* BaSnPCl in R3m: PBEsol lowest zone-centre optic mode frequency (negative when imaginary) 70.97 cm⁻¹
* ScAlGa2N4 in R3m, +0.8% biaxial strain in the (0001) plane: vdW-DF calculated minimum direct energy gap 1.956 eV
* Ba10P5ClBr4 in R-3m: PBEsol ΔEf -1.66 eV per atom
* h-BN in P63/mmc, -0.8% uniaxial strain along [11-20]: LDA (remark: without LO-TO splitting) highest phonon wavenumber at q = 0 (without LO–TO splitting) 1445 cm⁻¹; vs expt.: unstrained BN (hexagonal layered (h-BN), P63/mmc): highest zone-centre phonon = 1365 cm⁻¹ (powder, Raman spectroscopy)
* filled skutterudite LaOs4P12 in Im-3: AM05 (remark: doubtful: it includes the strain energy of another functional's geometry) ΔEf -0.69 eV per atom
* HfSnSi2O8 in I-4: SevenNet-0 (machine-learned potential) Voigt–Reuss–Hill shear modulus 85.91 GPa, VRH Young's modulus 227.0 GPa, C11 399.6 GPa, C12 173.9 GPa, C13 138.6 GPa, C33 258.4 GPa
* NbP in I4_1md, -2% biaxial strain in the (110) plane: PBEsol cell volume per atom 15.1 Å3/atom
* HfSnC2 in Cm, +4.5% shear strain between [010] and [001]: HSE06@PBE calculated VBM–CBM gap 2.56 eV
* EuCd4Zn in P-62m: PBE+U cell volume per atom 24.2 Å3/atom
* GeSi5N8 in R-3m, at 3 GPa: PBEsol calculated minimum direct energy gap 2.392 eV
* ReSSe in Imm2: PBE+D3(BJ) ΔEf -0.29 eV per atom
* ZrTiN2 in P4/mmm, +2.4% biaxial strain in the (001) plane, other dimensions held: PBEsol calculated VBM–CBM gap 0.00 eV
* Ga3AlAs4 in Amm2, +2.25% shear strain between [100] and [010]: PBEsol (remark: without LO-TO splitting) highest phonon wavenumber at q = 0 (without LO–TO splitting) 361 cm⁻¹
* Ge in Cmcm: PBE (remark: without LO-TO splitting) highest phonon wavenumber at q = 0 (without LO–TO splitting) 290 cm⁻¹; vs expt.: Ge (diamond cubic, Fd-3m): highest zone-centre phonon = 300.5 cm⁻¹ (300 K, micro-Raman spectroscopy)
* HfZrTi2O8 in Pmm2, +3.6% uniaxial strain along [001]: PBEsol cell length a 3.828 Å, b 3.848 Å, length of lattice vector c 10.46 Å, mass density 5.317 g/cm^3, ⟨dNN⟩ 1.990 Å, shortest O–neighbor distance in the first coordination shell 1.960 Å
* WReO6 in P4/mmm, started as P4/mmm: PBEsol ΔEf -1.92 eV per atom
* Ba3CdP2O in P4/mmm: PBE (remark: without LO-TO splitting) highest phonon wavenumber at q = 0 (without LO–TO splitting) 353 cm⁻¹
* GdCo2Si2 in I4/mmm, -1.2% uniaxial strain along [001]: MACE-MPA-0 (machine-learned potential) total energy per atom referenced to zero strain 0.898 meV/atom, uniaxial stress (tension positive) -1.599 GPa
* Al3As2Sb in Imm2, +0.8% uniaxial strain along [100]: LDA lowest zone-centre optic mode frequency (negative when imaginary) 76.29 cm⁻¹
* Sb2Se2Te in R-3m, +2% biaxial strain in the (0001) plane: PET-OMat-S+D3(BJ) (machine-learned potential) (remark: without LO-TO splitting) highest phonon wavenumber at q = 0 (without LO–TO splitting) 169 cm⁻¹
* Nb4AsP3 in Cc, Cc order with 50% unlike pairs: PBE configurational energy (C2 ordering taken as zero) -1.290 meV/atom
* Zr3Fe4Sb2 in P-62m, at 6 GPa: LAK calculated VBM–CBM gap 0.00 eV
* BeHfSi in P63/mmc: PBE lowest zone-centre optic mode frequency (negative when imaginary) 126.0 cm⁻¹
* 3R-InSe, +1% biaxial strain in the (0001) plane, other dimensions held: PBE+D3(BJ) lowest zone-centre optic mode frequency (negative when imaginary) 39.16 cm⁻¹